First-principles data

At the r2SCAN level, ZrSnS<sub>4</sub> in Cmmm (fixed VSnS<sub>4</sub> cell) shows a theoretical band gap of 0.00 eV.
According to PBE, CsRb in P4/mmm (ε<sub>biax</sub> = -1.2% in the (001) plane) has a density of 1.795 g/cm³, a mean distance to the nearest neighbour of 5.105 Å and a shortest distance from Cs to its first shell of neighbours of 5.105 Å.
At the LDA+U level, Cu2CdSnO4 in P4mm shows a density of states within about 0.2 eV of the Fermi level of 0.297 states/eV per atom and a largest spin moment on one atom of 0.000 μB.
At the PBE+D3(BJ) level, VSnS<sub>4</sub> in P2/m (-1.6% axial strain in the [001] direction) shows a net moment of 0.12 μB per atom.
At the SevenNet-l3i5 (machine-learned potential) level, IrAg<sub>2</sub>NiAl<sub>4</sub> in Pmm2 shows a lowest optical phonon at the zone centre (negative if imaginary) of 28.10 cm⁻¹.
At the PBEsol level, tetragonal Ruddlesden-Popper Sr<sub>3</sub>Hf<sub>2</sub>O<sub>7</sub> in I4/mmm (at a pressure of 3 GPa) shows a mean electron mass of 0.48 electron masses.
According to PBEsol, NaBiS<sub>2</sub> in R-3m (+3% axial strain in the [11-20] direction) has an energy relative to the unstrained cell of 4.610 meV/atom and a uniaxial stress, positive in tension of 2.125 GPa.
At the PBE+D3(BJ) level, orthorhombic HgO (remark: without LO-TO splitting) shows a top optical phonon of 558 cm⁻¹.
At the PET-OMat-S (machine-learned potential) level, C15 TaV<sub>2</sub> in Fd-3m (-0.8% axial strain in the [111] direction) shows a volume of 15.1 Å³ per atom. Measurements on unstrained TaV2 (Fd-3m) find a volume of 15.29 Å³/atom (diffraction).
At the r2SCAN level, Sr<sub>2</sub>HfTiO<sub>6</sub> in Amm2 (ε<sub>biax</sub> = -1.5% in the (001) plane) shows a volume of 12.9 Å³ per atom.
According to PBE, Tb<sub>3</sub>Ni<sub>13</sub>B<sub>2</sub> in P6/mmm (remark: 4f levels left out) has a theoretical gap between filled and empty bands at the mesh's k-points, which can be wider than the band gap (0 if under 0.1 eV) of 0.00 eV.
At the PBEsol level, SrNaInHg in P4/nmm shows a volume of 28.2 Å³ per atom.
According to SevenNet-0 (machine-learned potential), Rb<sub>4</sub>HfPtBr<sub>12</sub> in P-3m1 has an elastic constant C11 of 19.58 GPa, an elastic constant C12 of 8.92 GPa, an elastic constant C13 of 3.91 GPa, an elastic constant C33 of 12.00 GPa and an elastic constant C44 of 0.28 GPa.
At the PBE level, Ni shows an elastic constant C12 of 160.1 GPa, an elastic constant C44 of 131.1 GPa and a largest spin moment on one atom of 0.721 μB. In the lab, it shows a C12 of 155 GPa (single crystal, mean of published measurements), a C44 of 124.2 GPa (single crystal, 300 K) and an ordered moment of 0.6 μB (for Ni, reduced to saturation at 0 K).
At the PBE level, Cs<sub>2</sub>FI in R-3m shows a bulk modulus of 12 GPa.
According to PBE, Lu3Mn3Ga2Si in P-6 (spins alternating (0001) planes) has a net moment of 0.00 μB per atom.
At the PBEsol level, MgCuPBr in Pmm2 (fixed MgCuPI cell) shows a density of states within about 0.2 eV of the Fermi level of 0.354 states/eV per atom and a mean Fermi velocity of 4.174 10⁵ m/s.
According to PBEsol, CuNbS<sub>3</sub> in R3c has a density of 4.670 g/cm³, a mean distance to the nearest neighbour of 2.304 Å, a lattice constant a of 6.109 Å, a lattice constant c of 16.67 Å and a mean distance from the Cu site to its 6 nearest neighbours of 2.513 Å.
At the PBE level, Nb<sub>2</sub>MoRu<sub>9</sub> in P4/mmm (ε<sub>biax</sub> = -1.5% in the (110) plane) shows a volume of 14.3 Å³ per atom.
At the PBE level, Pb<sub>2</sub>HfTiO<sub>6</sub> in Pmm2 (ε<sub>biax</sub> = -1.6% in the (001) plane) shows a lattice constant a of 3.989 Å, a lattice constant b of 7.883 Å, a lattice constant c of 4.460 Å, a density of 8.723 g/cm³, a mean distance to the nearest neighbour of 2.041 Å and a shortest distance from Pb to its first shell of neighbours of 2.498 Å.
According to PBEsol, NbRuN2 in P-6 (at 3 GPa) has a change in volume of -0.953 %.
At the HSE06 level, half-Heusler ScAuSn shows a theoretical band gap of 0.30 eV.
At the PBE+D3(BJ) level, BiSb in F-43m shows a density of states within about 0.2 eV of the Fermi level of 0.496 states/eV per atom, a mean Fermi velocity of 5.456 10⁵ m/s and an energy relative to the R3m structure of 369.7 meV/atom.
According to MACE-MPA-0 (machine-learned potential), Ta<sub>2</sub>Si in I4/mcm (ε<sub>biax</sub> = -1% in the (100) plane) (remark: without LO-TO splitting) has a top optical phonon of 388 cm⁻¹.